First-principles data

Compound & Space group & Method & Result & measured \\
\hline
IrO$_2$ & P4$_2$/mnm & PBE & shear modulus 104 GPa; Young's modulus 275 GPa & - \\
Mg3CrSe4 & Pm-3m & r2SCAN & energy of formation -1.26 eV per atom & - \\
PCl3 & Pnma & r2SCAN+D4 & volume 28.3 Å³ per atom & - \\
CsMnCl4 & P4/mbm & r2SCAN+U+rVV10 fit to orders, mean field & mean-field Néel temperature by the fit to orders 566 K & - \\
CdS & Cmcm & PBE & calculated least direct gap 1.64 eV & CdS (P63mc): band gap = 2.42 eV \\
Zr$_2$RuCu & Fm$\bar{3}$m & r2SCAN & net moment 0.00 μB per atom & - \\
HgGa$_2$Se$_4$ & I$\bar{4}$2m & HSE06 with spin-orbit coupling & overall share of the conduction edge's spins on one axis in HSE06 50 %; valley splitting of the valence edge in HSE06 0.000 meV; excess of the least direct gap over the band gap with spin-orbit coupling in HSE06 0.00 eV & - \\
MnMo2O4 & R-3m & r2SCAN+U & volume 12.5 Å³ per atom & - \\